HfCuSi [I4/mmm, tetragonal]; r²SCAN; mean Bader basin volume (Hf): 14.4 Å³; mean Bader basin volume (Cu): 12.6 Å³; mean Bader basin volume (Si): 18.3 Å³
Li₃TaO₄ [C2/m, monoclinic]; r²SCAN; volume: 9.3 Å³/atom; vs lab value: Li3TaO4 (C2/c): volume = 9.43 Å³/atom (293 K, diffraction)